Formula; Space group; Case; Method; Incompressibility [GPa]; lab value
AlB2-type TaB2; P6/mmm; on the lattice of MoB2; DFT (r2SCAN); 371; TaB2 (AlB2-type hexagonal, P6/mmm): bulk modulus = 336.3 GPa (powder, equation of state from high-pressure X-ray diffraction)
GaBP₂; No. 115; -; PET-MAD-S 1.6 (machine-learned potential); 118; -
Al₃PAsSb; No. 156; -; DFT (PBE); 63; -
rock-salt aluminium phosphide; No. 225; -; GFN1-xTB (tight binding); 88; AlP (F-43m): bulk modulus = 95 GPa
TaSi₄C₅; No. 160; -; PET-OMat-S (machine-learned potential); 201; -
Ti3TlN; Pm-3m; -; PET-OMat-S (machine-learned potential); 137; -
low quartz (silicon dioxide); -; -; DFT (PBEsol); 39; bulk modulus = 38 GPa (α-quartz)
fluorite calcium fluoride; -; -; SCAN; 96; bulk modulus = 86.4 GPa (fluorite)
Sc₅GaN₆; No. 187; -; PET-OMat-S (machine-learned potential); 157; -
Hf₂MoTi; No. 225; -; DFT (PBE); 131; -
AlInHgTe₄; No. 82; -; MACE-MPA-0 (machine-learned potential); 26; -
TiPI; No. 156; -; vdW-DF2; 28; -